At the DFT-HSE06 level, triclinic Sc3MoN4 (P-1) shows a V/N of 10.8 Å^3/atom.
According to DFT-r2SCAN, orthorhombic Hf3AlN (Cmcm) has a V/N of 16.6 Å^3/atom.
At the r²SCAN+U level, rhombohedral Ni3TeO6 (R3) shows a V/N of 10.4 Å^3/atom. In the lab, Ni3TeO6 (R3) shows a volume of 10.34 Å³/atom (diffraction).
At the DFT-r2SCAN level, orthorhombic perovskite LuCoO3 shows a V/N of 9.9 Å^3/atom. Experimentally, it has a volume of 10.01 Å³/atom (diffraction).
According to r²SCAN+rVV10, orthorhombic CdSnSbP (I212121) has a V/N of 29.5 Å^3/atom.
At the DFT-HSE06 level, monoclinic Sc2Se2S (C2/m) shows a V/N of 23.1 Å^3/atom.
At the r²SCAN0 level, orthorhombic CuCd2F5 (Cmcm) shows a V/N of 15.3 Å^3/atom.
According to DFT-r2SCAN, cubic Hf3Zn3C (Fd-3m) has a V/N of 15.6 Å^3/atom.
According to r²SCAN+rVV10, C14 Mo2Co3Si has a V/N of 11.7 Å^3/atom.
At the DFT-r2SCAN level, trigonal CeTh2S3 (P-3m1) shows a V/N of 23.7 Å^3/atom.
At the DFT-r2SCAN level, orthorhombic Sc7Cu2Te2 (Imm2) shows a V/N of 22.1 Å^3/atom.
According to DFT-r2SCAN, orthorhombic Ta6W5Ru (Immm) has a V/N of 16.6 Å^3/atom.
According to r²SCAN+rVV10, monoclinic Ho2Sc3Se6 (C2/m) has a V/N of 22.9 Å^3/atom.
According to DFT-r2SCAN, cubic Ho3ScO6 (Ia-3) has a V/N of 13.9 Å^3/atom.
At the DFT-r2SCAN level, Bi5Zr2O12 (C2/m) shows a V/N of 15.4 Å^3/atom.
At the r²SCAN+rVV10 level, triclinic V2Si2O7 (P-1) shows a V/N of 10.7 Å^3/atom.
According to DFT-r2SCAN, CaMgTl (P-62m) has a V/N of 27.0 Å^3/atom.
At the DFT-r2SCAN level, monoclinic VSCl (C2/m) shows a V/N of 21.1 Å^3/atom.
According to DFT-r2SCAN, chalcopyrite LiGaSe2 has a V/N of 23.3 Å^3/atom. In the lab, LiGaSe2 (Pna21) shows a volume of 22.98 Å³/atom (diffraction).
According to DFT-r2SCAN, Ti4Cu2O (Fd-3m) has a V/N of 13.2 Å^3/atom. Measurements on it find a volume of 13.35 Å³/atom (diffraction).
According to DFT-PBEsol, rhombohedral SrLaTe2 (R-3m) has a V/N of 33.9 Å^3/atom.
According to rev-vdW-DF2, hexagonal Ba2CuZn (P63/mmc) has a V/N of 36.1 Å^3/atom.
At the DFT-r2SCAN level, monoclinic Ag2Au2In (C2/c) shows a V/N of 18.2 Å^3/atom.
At the DFT-r2SCAN level, Y3SbSe2 (Immm) shows a V/N of 25.9 Å^3/atom.
At the HSEsol level, tetragonal Ag2HgSnTe4 (I-4) shows a V/N of 32.7 Å^3/atom.
According to DFT-HSE06, monoclinic CuCd2GaS4 (Cm) has a V/N of 23.0 Å^3/atom.
According to r²SCAN+rVV10, Tb3As2S (Immm) has a V/N of 23.4 Å^3/atom.
According to DFT-r2SCAN, tetragonal Nb2OsH2 (I4/mmm) has a V/N of 11.1 Å^3/atom.
At the DFT-r2SCAN level, epsilon-Hf3N2 shows a V/N of 13.8 Å^3/atom.
According to DFT-HSE06, Tl2Ag2HfTe4 (C222) has a V/N of 34.1 Å^3/atom.
At the DFT-r2SCAN level, orthorhombic Cs3Bi4 (Immm) shows a V/N of 51.7 Å^3/atom.
At the DFT-r2SCAN level, orthorhombic MnIrO4 (Cmmm) shows a V/N of 10.1 Å^3/atom.